Crystal & Symmetry & Case & Functional & Remark & Result & experimental value \\
\hline
C$_{13}$H$_{11}$CuNO$_{4}$ & Cc, #9 & - & r²SCAN+rVV10 & - & E$_{hull}$ 192 meV/atom; E$_{coh}$ per atom 5.16 eV per atom; calculated density 1.86 g/cm3 & - \\
Bi$_{2}$FeGaO$_{6}$ & P2$_{1}$/c, #14 & - & r²SCAN+U & - & average Bader volume of Bi 16.3 Å3; average Bader volume of Fe 7.5 Å3; average Bader volume of Ga 6.9 Å3; average Bader volume of O 11.9 Å3 & - \\
YPdGa$_{2}$ & Cmcm, #63 & - & r2SCAN & - & shear modulus 55.3 GPa; elastic modulus 141 GPa; Poisson's ratio σ 0.28; calculated density 7.58 g/cm3; K 106 GPa; A$_{U}$ 0.41 & - \\
TlSrSeI & R3m, #160 & - & r²SCAN+rVV10 & - & E$_{hull}$ 66 meV/atom; E$_{coh}$ per atom 3.60 eV per atom; calculated density 5.67 g/cm3; E$_{form}$ (SOC) -1.449 eV per atom & - \\
Mg$_{3}$Ir$_{2}$CuIn$_{3}$ & P-62m, #189 & - & r2SCAN & - & Ir 5d orbital occupancy per atom 8.4; barycentre of the filled part of the Ir 5d band referenced to the Fermi energy -2.20 eV; Cu 3d orbital occupancy per atom 9.7; barycentre of the filled part of the Cu 3d band referenced to the Fermi energy -3.52 eV; In 5s orbital occupancy per atom 1.3; barycentre of the filled part of the In 5s band referenced to the Fermi energy -6.00 eV & - \\
VCrIrSi & F-43m & - & r2SCAN & - & average Bader charge of V 1.10 e; average Bader charge of Cr 0.32 e; average Bader charge of Ir -1.75 e; average Bader charge of Si 0.33 e & - \\
MgAu8In2 & C2/m & - & r2SCAN & - & ρλ along the worst axis 16.8 ×10⁻¹⁶ Ω m² & - \\
Ba$_{4}$Ru$_{3}$O$_{10}$ & I4/mmm, #139 & - & r2SCAN & - & shear modulus 75.9 GPa; elastic modulus 194 GPa; Poisson's ratio σ 0.28; calculated density 7.09 g/cm3; K 144 GPa; A$_{U}$ 0.25 & Ba4Ru3O10 (Cmce): bulk modulus 113.3 GPa (X-ray diffraction to 5.4 GPa) \\
KLaRhO$_{3}$ & C2/m, #12 & - & r2SCAN & - & theoretical band gap 0.0 eV & - \\
ScMg$_{3}$ & P6$_{3}$/mmc, #194 & - & r2SCAN & - & interband part of Im ε(ω) at a photon energy of 0.5 eV 67; interband part of Im ε(ω) at a photon energy of 0.75 eV 50; interband part of Im ε(ω) at a photon energy of 1 eV 31; interband part of Im ε(ω) at a photon energy of 1.25 eV 26; interband part of Im ε(ω) at a photon energy of 1.5 eV 26; interband part of Im ε(ω) at a photon energy of 2 eV 14 & - \\
CrP$_{2}$O$_{7}$ & P2$_{1}$/c, #14 & - & r²SCAN+U & - & average Bader volume of Cr 6.6 Å3; average Bader volume of P 2.8 Å3; average Bader volume of O 15.0 Å3 & - \\
LaCrAsO & P4/nmm, #129 & - & r2SCAN & - & maximum integrated spin magnetization within an atomic sphere 3.09 Bohr magnetons & ordered moment 1.57 μB (ZrCuSiAs-type tetragonal, for Cr, 300 K, powder neutron diffraction) \\
C$_{14}$H$_{4}$Cl$_{2}$N$_{2}$O$_{6}$ & P2$_{1}$/c, #14 & - & r²SCAN+rVV10 & - & electric field gradient (EFG) V$_{zz}$ at nitrogen nuclei -2.24 ×10²¹ V/m²; EFG asymmetry (N) 0.12; magnitude of the N quadrupole coupling constant 1.11 MHz; highest NQR transition frequency for N 0.863 MHz; electric field gradient (EFG) V$_{zz}$ at chlorine nuclei 37.0 ×10²¹ V/m²; EFG asymmetry (Cl) 0.28 & - \\
Fe$_{7}$SnN$_{2}$ & P4/mmm, #123 & - & r2SCAN & - & μ$_{0M}$ 1.81 T; spin polarization P at the Fermi energy -71 % & - \\
Sc2Ni2Ga & Immm & - & r2SCAN & - & width of the hyperbolic region 0.00 eV; ⟨ε$_{2}$^inter⟩ (800–2500 nm) 29 & - \\
Nb$_{4}$Rh$_{5}$In & P4/mmm, #123 & - & r2SCAN & - & average Bader charge of Nb 1.08 e; average Bader charge of Rh -0.97 e; average Bader charge of In 0.54 e & - \\
Ru$_{2}$GeSi & Fm-3m, #225 & - & HSE06 & - & theoretical band gap 0.0 eV & RuSi0.5Ge0.5 (alloy, P213): band gap 0.2 eV (electrical transport) \\
Y$_{11}$Ni$_{4}$Al$_{9}$ & Cmmm, #65 & - & r2SCAN & - & average Bader volume of Y 16.9 Å3; average Bader volume of Ni 21.9 Å3; average Bader volume of Al 27.1 Å3 & - \\
double perovskite Ba2CoWO6 & - & - & r²SCAN+U & - & antiferromagnetic-to-paramagnetic transition temperature 21 K; T$_{MFA}$ 28 K; Curie–Weiss temperature -28 K; bandwidth of spin-wave excitations 4.9 meV & Néel temperature 17 K (B-site ordered perovskite) \\
La2Rh4Ge3As & P-4m2 & - & r2SCAN & - & Ge 4s orbital occupancy per atom 1.4; barycentre of the filled part of the Ge 4s band referenced to the Fermi energy -9.18 eV; Ge 4p orbital occupancy per atom 2.7; barycentre of the filled part of the Ge 4p band referenced to the Fermi energy -3.42 eV; As 4s orbital occupancy per atom 1.5; barycentre of the filled part of the As 4s band referenced to the Fermi energy -11.84 eV & - \\
Ti$_{5}$Ge$_{2}$Sb & I4/mcm, #140 & - & r2SCAN & - & plasma frequency 2.44 eV; square root of the mean-square Fermi velocity 1.97 ×10⁵ m/s; product of resistivity and mean free path 17.6 ×10⁻¹⁶ Ω m²; ω$_{p}$,min 2.29 eV; largest principal value of ω$_{p}$ 2.51 eV; resistivity × MFP along the best axis 16.8 ×10⁻¹⁶ Ω m² & - \\
Cu2GaSbS4 & Pmn21 & - & r2SCAN & - & antimony 5s band centre (filled states only, valence band top at zero) -8.66 eV; Sb 5p orbital occupancy per atom 2.3; S 3p orbital occupancy per atom 4.7; sulfur 3p band centre (filled states only, valence band top at zero) -3.92 eV & - \\
Ca$_{2}$AlSi$_{2}$ & Immm, #71 & - & r2SCAN & - & reflectance at 450 nm 47 %; reflectance at 550 nm 48 %; reflectance at 633 nm 48 %; reflectance at 650 nm 47 % & - \\
Sc$_{3}$MgN & Pm, #6 & - & r2SCAN & - & average Bader charge of Sc 0.96 e; average Bader charge of Mg -0.68 e & - \\
Ca$_{2}$PdAu$_{3}$In$_{2}$ & P3m1, #156 & - & r2SCAN & metallic, and in good metals electrons carry most of the heat & bulk modulus divided by modulus of rigidity 2.81; longitudinal sound velocity v$_{L}$ 3.46 km s⁻¹; sound velocity v$_{T}$ (shear mode) 1.70 km s⁻¹; average acoustic velocity 1.91 km s⁻¹; Θ$_{D}$ 203 K; minimum lattice thermal conductivity κ$_{min}$ 0.49 W/(m K) & - \\
Y$_{4}$CoCu$_{3}$ & Pmm2, #25 & - & r2SCAN & - & mean atomic volume 21 A^3/atom & - \\
Na$_{2}$ZnTiO$_{4}$ & I-4, #82 & - & r2SCAN & - & electric field gradient (EFG) V$_{zz}$ at zinc nuclei 0.83 ×10²¹ V/m²; EFG asymmetry (Zn) 0.00; magnitude of the Zn quadrupole coupling constant 2.45 MHz; highest NQR transition frequency for Zn 0.735 MHz; electric field gradient (EFG) V$_{zz}$ at titanium nuclei 1.09 ×10²¹ V/m²; EFG asymmetry (Ti) 0.00 & - \\
C18H24N4O8S2 & P-1 & - & r²SCAN+rVV10 & - & density-of-states mass of conduction electrons 11 mₑ; effective density of states in the conduction band at 300 K 9.5e+20 cm^-3; ΔE to next CB 0.92 eV; effective mass (holes) 22 mₑ; density-of-states mass m$_{d}$* for holes 12 mₑ; valence band effective density of states N$_{v}$ at 300 K 1.1e+21 cm^-3 & - \\
NiAuF$_{6}$ & R-3, #148 & - & HSE06 & - & theoretical smallest direct gap 2.21 eV; theoretical E$_{gap}$ with SO coupling 1.92 eV & - \\
La6FeRh2 & P21/c & 57Fe Mössbauer spectrum & r2SCAN & - & isomer shift at Fe nuclei relative to bcc Fe -0.67 mm/s; quadrupole splitting ΔE$_{Q}$ of Fe -0.63 mm/s; electric field gradient (EFG) V$_{zz}$ at iron nuclei -3.67 ×10²¹ V/m²; EFG asymmetry (Fe) 0.41 & - \\
Tb$_{16}$B$_{4}$Br$_{23}$ & C2/m, #12 & - & r²SCAN+rVV10 & - & minimum Tb–B interatomic distance 2.46 angstrom; minimum Tb–Br interatomic distance 2.80 angstrom & - \\
Sr2Ca2Ga3 & C2/m & - & r2SCAN & - & NN Ga–Ga separation 2.62 angstrom; minimum Ca–Ga interatomic distance 3.12 angstrom; minimum Sr–Ga interatomic distance 3.25 angstrom & - \\